First-principles data

Calculations on ordered CdS₀.₂Se₀.₄Te₀.₄ (Imm2, #44) with PET-OMAD-S+D3(BJ) (machine-learned potential) yield an atomic volume of 29 Å³/atom.

Calculations on HgMnTe2 (P-4m2) with PET-OMat-S (machine-learned potential) (remark: not the ground state) yield an atomic volume of 34 Å³/atom.

With PET-MAD-S 1.6 (machine-learned potential), we obtain for corundum-type Ga₂O₃ (-3% biaxial strain in the (0001) plane) an atomic volume of 9 Å³/atom. In the lab, unstrained Ga2O3 (C2/m) shows a volume of 10.44 Å³/atom (273 K, diffraction).

Calculations on WS₃ (Pm-3m, #221) (-1.2% biaxial strain in the (111) plane) with rev-vdW-DF2 yield an atomic volume of 25 Å³/atom.

Calculations on ordered Zr₀.₅Ti₀.₅O₂ (P-4m2, #115) (at 4 GPa) with rigid-ion Morse (force field) yield an atomic volume of 11 Å³/atom.

Calculations on TaNb2CN2 (C2/m) (at 8 GPa) with MACE-MPA-0 (machine-learned potential) yield an atomic volume of 11 Å³/atom.

With EAM (force field), we obtain for CoNiCu₂ (P4mm, #99) (-2.4% biaxial strain in the (001) plane) an atomic volume of 11 Å³/atom.

Calculations on Ge₂SbAsTe₅ (P3m1, #156) (+0.5% biaxial strain in the (0001) plane) with rev-vdW-DF2 yield an atomic volume of 29 Å³/atom.

Calculations on ZrNbCN (P4mm, #99) (-3% uniaxial strain along [001]) with DFT-r2SCAN yield an atomic volume of 11 Å³/atom.

Calculations on Ca₃In (Fm-3m, #225) with DFT-r2SCAN yield an atomic volume of 33 Å³/atom.

With DFT-r2SCAN, we obtain for BaI₂ (Pnma, #62) an atomic volume of 43 Å³/atom. Measurements on BaI2 (Pnma) find a volume of 42.18 Å³/atom (diffraction).

With DFT-PBE, we obtain for KScZr2O6 (Pmm2) an atomic volume of 14 Å³/atom.

With PBE+D3(BJ), we obtain for cubic BAs (F-43m, #216) an atomic volume of 14 Å³/atom. When it is measured, the volume is 13.63 Å³/atom (diffraction).

With PET-MAD-S 1.6 (machine-learned potential), we obtain for CdHgSTe (Pmm2) an atomic volume of 30 Å³/atom.

With DFT-PBEsol, we obtain for rock-salt ZnS (Fm-3m) an atomic volume of 16 Å³/atom. In the lab, ZnS (P63mc) shows a volume of 19.81 Å³/atom (diffraction).

Calculations on In3GaTe2Se2 (P3m1) (+1% uniaxial strain along [1-100]) with PBE+D3(BJ) yield an atomic volume of 31 Å³/atom.

With PET-MAD-S 1.6 (machine-learned potential), we obtain for ordered Cd₀.₇₅Zn₀.₂₅Se (Cmmm, #65) an atomic volume of 22 Å³/atom.

With DFT (LDA), we obtain for Ge2Sc2Te5 (P-3m1) an atomic volume of 27 Å³/atom.

Calculations on In3GaSe2S2 (R3m) (+1% biaxial strain in the (0001) plane) with MACE-MPA-0+D3(BJ) (machine-learned potential) yield an atomic volume of 28 Å³/atom.

Calculations on CuPt-ordered Ga₀.₅Al₀.₅As (-0.75% uniaxial strain along [0001]) with DFT (LDA) yield an atomic volume of 22 Å³/atom.

With DFT-PBE, we obtain for Os9Fe3B5 (Amm2) an atomic volume of 12 Å³/atom.

Calculations on NaLaTi₂O₆ (I-42m, #121) (at 8 GPa) with DFT-PBEsol yield an atomic volume of 11 Å³/atom.

Calculations on Fe₂PtCo (Pmmm, #47) with RPBE (remark: doubtful: it relaxed to a cell whose proportions differ from the given one's by over 8%) yield an atomic volume of 13 Å³/atom.

With MACE-MPA-0 (machine-learned potential), we obtain for LaPb₂TaO₆ (C2/m, #12) an atomic volume of 16 Å³/atom.

With DFT-PBEsol, we obtain for ScBa2BiO6 (P4/mmm) (+3% biaxial strain in the (001) plane) an atomic volume of 16 Å³/atom.

With DFT-r2SCAN, we obtain for BeZnS₂ (R3m, #160) (+3% biaxial strain in the (0001) plane) an atomic volume of 18 Å³/atom.

With PET-OMAD-S (machine-learned potential), we obtain for SnSiGe2 (Fmm2) (+2% biaxial strain in the (001) plane) an atomic volume of 27 Å³/atom.

Calculations on tetragonal BaO₂ (I4/mmm, #139) with PBE+D3 yield an atomic volume of 17 Å³/atom. As measured, it has a volume of 16.52 Å³/atom (diffraction).

With DFT-r2SCAN, we obtain for LiZr₂S₄ (C2/m, #12) (-2.4% biaxial strain in the (100) plane) an atomic volume of 20 Å³/atom.

With PET-MAD-S 1.6 (machine-learned potential), we obtain for SiO2 (P6222) (+3% uniaxial strain along [0001]) an atomic volume of 14 Å³/atom. Measurements on unstrained SiO2 (P6222) find a volume of 13.23 Å³/atom (diffraction).

With DFT-PBEsol, we obtain for PbSi5C3Ge3 (Cm) an atomic volume of 16 Å³/atom.

Calculations on AlCu (P4/mmm, #123) (+1% biaxial strain in the (110) plane) with DFT-r2SCAN yield an atomic volume of 13 Å³/atom. In experiments on unstrained AlCu (C2/m), the volume is 14.03 Å³/atom (diffraction).